Calculated properties

According to r²SCAN, Ti3C2N in I4/mmm (remark: without LO-TO splitting) has a highest-frequency Γ mode without LO–TO splitting of 666 cm^-1.

When unstrained GdScO3 (Pnma) is measured, the highest zone-centre phonon is 669 cm⁻¹ (single crystal, polarized Raman scattering at room temperature). According to rigid-ion Morse (force field), perovskite GdScO3 (uniaxial strain ε = +2% along [100]) (remark: without LO-TO splitting) has a highest-frequency Γ mode without LO–TO splitting of 717 cm^-1.

According to DFT-LDA, Y2Se2Te in Immm (remark: without LO-TO splitting) has a highest-frequency Γ mode without LO–TO splitting of 207 cm^-1.

According to GGA-PBEsol, Fe2Ni2Tl in R-3m (remark: without LO-TO splitting) has a highest-frequency Γ mode without LO–TO splitting of 230 cm^-1.

At the GGA-PBEsol level, MgHgTeSe in Cm (remark: without LO-TO splitting) shows a highest-frequency Γ mode without LO–TO splitting of 275 cm^-1.

At the rVV10 level, PbZnS2 in Pmn21 (at p = 4 GPa) (remark: without LO-TO splitting) shows a highest-frequency Γ mode without LO–TO splitting of 335 cm^-1.

According to r²SCAN, In4PAsBi2 in P-42m (remark: without LO-TO splitting) has a highest-frequency Γ mode without LO–TO splitting of 269 cm^-1.

At the GGA-PBEsol level, HfNi2Si2 in I4/mmm (at p = 20 GPa) (remark: without LO-TO splitting) shows a highest-frequency Γ mode without LO–TO splitting of 601 cm^-1.

At the rVV10 level, AlBN2 in Pm (-1% uniaxial strain along [100]) (remark: without LO-TO splitting) shows a highest-frequency Γ mode without LO–TO splitting of 1400 cm^-1.

At the r²SCAN level, HgZnTe2 in R3m (remark: without LO-TO splitting) shows a highest-frequency Γ mode without LO–TO splitting of 182 cm^-1.

Experimentally, SO2 (Aea2) at ambient pressure has a highest zone-centre phonon of 1322 cm⁻¹ (infrared absorption). According to rVV10, SO2 in P21 (at p = 3 GPa) (remark: without LO-TO splitting) has a highest-frequency Γ mode without LO–TO splitting of 1210 cm^-1.

According to PET-OMAD-S (machine-learned potential), Cd4Pt2InAl in P-6m2 (remark: without LO-TO splitting) has a highest-frequency Γ mode without LO–TO splitting of 256 cm^-1.

At the GFN1-xTB (tight binding) level, GaAl4As5 in I-4m2 (remark: without LO-TO splitting) shows a highest-frequency Γ mode without LO–TO splitting of 369 cm^-1.

According to MACE-MPA-0 (machine-learned potential), ordered HgSe0.75S0.25 in Amm2 (remark: without LO-TO splitting) has a highest-frequency Γ mode without LO–TO splitting of 213 cm^-1.

According to r²SCAN, MgCdVO4 in Cm (remark: without LO-TO splitting) has a highest-frequency Γ mode without LO–TO splitting of 737 cm^-1.

According to GGA-PBEsol, Cr2FeAl in Pmmm (+2.4% biaxial (001) strain at constant perpendicular cell length) (remark: doubtful; without LO-TO splitting) has a highest-frequency Γ mode without LO–TO splitting of 420 cm^-1.

At the PET-OMAD-S (machine-learned potential) level, SrCuGa in P63/mmc (remark: without LO-TO splitting) shows a highest-frequency Γ mode without LO–TO splitting of 191 cm^-1.

At the GGA-PBEsol level, GaPO4 in Cmcm (in the GaVO4 lattice) (remark: without LO-TO splitting) shows a highest-frequency Γ mode without LO–TO splitting of 1048 cm^-1.

At the DFT-LDA level, NaScS2O8 in P-3m1 (remark: without LO-TO splitting) shows a highest-frequency Γ mode without LO–TO splitting of 1297 cm^-1.

According to r²SCAN, Ba2IrCu in Amm2 (remark: without LO-TO splitting) has a highest-frequency Γ mode without LO–TO splitting of 223 cm^-1.

According to r2SCAN+D3(BJ), Hf2PtSe3Te3 in Cm (-1% uniaxial strain along [010]) (remark: without LO-TO splitting) has a highest-frequency Γ mode without LO–TO splitting of 217 cm^-1.

At the GGA-PBEsol level, TiV2C in Cmcm (remark: without LO-TO splitting) shows a highest-frequency Γ mode without LO–TO splitting of 552 cm^-1.

Measurements on unstrained Ca2CuO3 (Immm) find a highest zone-centre phonon of 670 cm⁻¹ (powder, FTIR transmission). According to vdW-DF-cx, Ca2CuO3 in Immm (+2% biaxial strain parallel to (100)) (remark: without LO-TO splitting) has a highest-frequency Γ mode without LO–TO splitting of 595 cm^-1.

According to HSE, Mg2ZrN2 in P-3m1 (uniaxial strain ε = -3% along [0001]) (remark: without LO-TO splitting) has a highest-frequency Γ mode without LO–TO splitting of 526 cm^-1.

According to HSE, LaAg2Al2 in I4/mmm (at p = 1.5 GPa) (remark: without LO-TO splitting) has a highest-frequency Γ mode without LO–TO splitting of 351 cm^-1.

At the GGA-PBEsol level, YNi2 in Fd-3m (with the same lattice as CmNi2) (remark: without LO-TO splitting) shows a highest-frequency Γ mode without LO–TO splitting of 272 cm^-1.

According to PET-OMAD-S (machine-learned potential), B2Al4AsSb5 in P3m1 (strained +2.25% in shear between [0001] and [1-100]) (remark: without LO-TO splitting) has a highest-frequency Γ mode without LO–TO splitting of 544 cm^-1.

According to GGA-PBEsol, AlPO4 in Cmcm (remark: without LO-TO splitting) has a highest-frequency Γ mode without LO–TO splitting of 1172 cm^-1.

According to GGA-PBEsol, Tl2MnCl5Br in I4mm (remark: without LO-TO splitting) has a highest-frequency Γ mode without LO–TO splitting of 344 cm^-1.

At the GGA-PBEsol level, K2BeGeTe4 in I-4 (+3% biaxial (001) strain at constant perpendicular cell length) (remark: without LO-TO splitting) shows a highest-frequency Γ mode without LO–TO splitting of 427 cm^-1.

At the PET-OMAD-S (machine-learned potential) level, ZnInGaGeN4 in Pm (remark: without LO-TO splitting) shows a highest-frequency Γ mode without LO–TO splitting of 718 cm^-1.

At the PET-OMat-S (machine-learned potential) level, TiNb2WP4 in Pmm2 (remark: without LO-TO splitting) shows a highest-frequency Γ mode without LO–TO splitting of 404 cm^-1.